Calculated properties

HISS predicts that MgIrGa (I4mm) has a volume of 14.8 Å³ per atom. DFT-r2SCAN predicts that Cs₄BaSr₃Bi₄ (I4̄2m) (+1.6% biaxial strain in the (001) plane) (remark: without LO-TO splitting) has a top optical phonon of 131 cm⁻¹. DFT-PBEsol gives Sr₂Ge (Fm3̄m) a volume of 36.2 Å³ per atom. Measurements on Sr2Ge (Pnma) find a volume of 33.67 Å³/atom (diffraction). HSE12 predicts that Pt₅Au (P4/mmm) has a calculated band gap of 0.00 eV. DFT-r2SCAN predicts that ScCuTe₂ (P4̄2₁m) (remark: doubtful) has a mean electronic relative permittivity of 13.82 and a long-wavelength refractive index (mean over directions) of 3.718. DFT-PBEsol predicts that rhombohedral Ni₃C (+2.4% biaxial strain in the (0001) plane, other dimensions held) (remark: without LO-TO splitting) has a top optical phonon of 675 cm⁻¹. DFT-r2SCAN gives SrRhCoAs₂ (I4̄m2) a volume of 19.0 Å³ per atom. LAK gives Cs₃Au₂Br (Immm) a mean electron mass of 0.51 electron masses. PET-OMAD-S (machine-learned potential) predicts that GaNbO₄ (P2₁2₁2) has a bulk modulus of 176 GPa. PET-OMAD-S (machine-learned potential) gives CaMg₂Sb₂ (P3̄m1) (at 2 GPa) an elastic constant C44 of 33.18 GPa, a Poisson's ratio (Hill average) of 0.250, a longitudinal speed of sound in a polycrystal of 4.585 km/s, a transverse speed of sound in a polycrystal of 2.647 km/s and an elastic Debye temperature of 293.6 K. When CaMg2Sb2 (P-3m1) at ambient pressure is measured, the longitudinal speed of sound is 4.33 km/s (polycrystal) and the transverse speed of sound is 2.716 km/s (polycrystal). DFT-r2SCAN predicts that HfCuGa2 (P4/mmm) has a volume of 15.6 Å³ per atom. DFT-HSE06 predicts that Si5GeSn4 (I-4m2) (at 8 GPa) has a lattice constant a of 4.054 Å, a lattice constant c of 28.68 Å, a density of 4.846 g/cm³, a mean distance to the nearest neighbour of 2.472 Å, a shortest distance from Si to its first shell of neighbours of 2.391 Å and a longest distance from Si to its first shell of neighbours of 2.511 Å.